When SrAuBi (space group R3m) is calculated with HISS+SOC, the calculated band gap is 0.00 eV. When Cl2 Hg1 O2 Pb2 (space group C2/m) (biaxially strained by -1.2% in the (010) plane) is calculated with DFT-HSE06, the calculated band gap is 3.08 eV. When Ag1 Cl6 K1 Mn1 (space group P312) is calculated with SCAN+rVV10 (remark: doubtful: it includes the strain energy of another functional's geometry), the formation energy is -1.29 eV per atom. When Ga2 In1 N5 Y2 (space group I4mm) is calculated with DFT-HSE06, the calculated band gap is 1.38 eV. We ran SevenNet-0 (machine-learned potential) on Pd12 V1 W2 (space group I4/m) and found that its formation energy is -0.13 eV per atom. When Ne (neon) (space group Fm-3m) is calculated with DFT (LDA), the calculated band gap is 12.00 eV. In experiments on Ne (Fm-3m), the band gap is 21.58 eV (at an unstated temperature, by optical transmission, on a film). We ran DFT-HSE06 on HfTiN (space group P4/nmm) (on the lattice of HfCrN) (remark: doubtful) and found that its shear modulus (Hill average) is 150.1 GPa, its Young's modulus (Hill average) is 394.1 GPa, its elastic constant C33 is 490.8 GPa, its Poisson's ratio (Hill average) is 0.313, its longitudinal speed of sound in a polycrystal is 6.972 km/s and its transverse speed of sound in a polycrystal is 3.639 km/s. We ran HSE06+BSE on VPO5 (space group P4/nmm) and found that its binding energy of the lowest direct exciton is 1.142 eV, its energy of the lowest bright exciton is 2.384 eV and its onset of strong absorption (10 per μm) is 2.506 eV. We ran SCAN+rVV10 on Cs2 F5 O1 Rb1 V1 (space group I4mm) (remark: doubtful: it includes the strain energy of another functional's geometry) and found that its formation energy is -3.15 eV per atom. When Ca1 Mg1 P4 Sn2 (space group I-4) is calculated with DFT-PBEsol, the hole mass (harmonic mean over directions) is 0.359 m_e. When C4 Ta1 W2 Zr1 (space group P2/m) is calculated with DFT-r2SCAN, the volume is 11.1 Å³ per atom. We ran MACE-MPA-0 (machine-learned potential) on Co4 Fe4 Mn1 (space group I4/mmm) and found that its volume is 11.4 Å³ per atom.